DFT results

Zn2HfSnO6 [R3] by PBEsol0 → volume 11 Å³/atom
CaTaO3 [Imma] by GAM → volume 13 Å³/atom
In3Al2GaP6 [C2/m] by DFT (r2SCAN) → volume 19 Å³/atom
Cd5HgS2Te4 [P3m1] by DFT (r2SCAN) → volume 32 Å³/atom
AgAuS [P2_1/m] by r²SCAN+D3(BJ) → volume 22 Å³/atom
Lu2AgSn [Fm-3m] by DFT (r2SCAN) → volume 23 Å³/atom
TaRu2 [I4/mmm] by DFT (PBEsol) → volume 15 Å³/atom
Ga2Al3P3N2 [R3m] by DFT (PBEsol) → volume 16 Å³/atom
ordered In0.75Al0.25P0.5As0.5 [P3m1], under uniaxial strain of -3% in the [1-100] direction by GFN1-xTB (tight binding) → volume 25 Å³/atom
ordered CsPbBr0.5Cl2.5 [Cm] by PET-OMat-S (machine-learned potential) → volume 37 Å³/atom
ordered PbS0.5SeTe0.5 [P3m1] by DFT (LDA) (remark: doubtful: this method may have relaxed the cell to another structure than the given one) → volume 26 Å³/atom
seleninyl fluoride [P1] by HSE06+D3(BJ) → volume 17 Å³/atom [observed: SeOF2 (Pca21): volume 16.44 Å³/atom (diffraction)]